delta-AlO(OH) in No. 31 by BLYP -> V/N 8 Å³/atom [observed: volume 7.05 Å³/atom (diffraction)]
Th2S3 in No. 62 by AM05 -> calculated bandgap 0.0 eV
Cr23C6 in No. 225 by DFT-PBE -> V/N 10 Å³/atom [observed: volume 10.41 Å³/atom (diffraction)]
C15 ZrCo2 in No. 227 by BLYP -> unit-cell parameter a 6.983 Å [observed: a = 6.9 Å (C15)]
cotunnite-type BaBr2 by optB88-vdW -> formation energy from the elements -2.4 eV per atom [observed: formation enthalpy -755 kJ/mol, or -2.61 eV/atom (298 K)]
orthorhombic SiS2 by BEEF-vdW -> V/N 28 Å³/atom [observed: volume 24.65 Å³/atom (diffraction)]
Fe2B2O5 in No. 2 by DFT-PBEsol -> V/N 9 Å³/atom
Mn3O4 in I41/amd by MS2 -> isotropic modulus of rigidity 45.0 GPa, aggregate Young's modulus 122 GPa, effective isotropic Poisson ratio 0.355, C11 263 GPa, C12 90.3 GPa, C13 106 GPa
gamma-tungsten oxide (W18O49) by vdW-DF3-opt2 -> formation energy from the elements -2.3 eV per atom [observed: formation enthalpy -13800 kJ/mol (monoclinic)]
FeGa3 in No. 136, using the r²SCAN-relaxed structure by r2SCAN0 -> calculated min. direct gap 2.32 eV
BaCuB2O5 in No. 5 by r2SCAN+U -> unit-cell parameter a 6.468 Å, lattice constant b 9.171 Å, c lattice constant 4.016 Å, beta 96.37 deg [observed: a = 6.485, b = 9.165, c = 3.971 Å (on the paper's own axes)]
laurite (RuS2) by r2SCANh -> calculated bandgap 1.7 eV [observed: band gap 1.3 eV]
LuMnO3 in P63cm by r2SCAN+D4 -> spin moment at the Mn site 3.16 μ_B [observed: ordered moment 3.3 μB (for Mn, 10 K, neutron powder diffraction)]
FeB-type LaSi in Pnma by BEEF-vdW -> V/N 26 Å³/atom [observed: volume 25.16 Å³/atom (diffraction)]
CsGeI3 in No. 160 by r2SCAN+D3 -> formation energy from the elements -0.9 eV per atom
BaSnS2 in P21/c by MS2 -> V/N 29 Å³/atom [observed: volume 28.57 Å³/atom (diffraction)]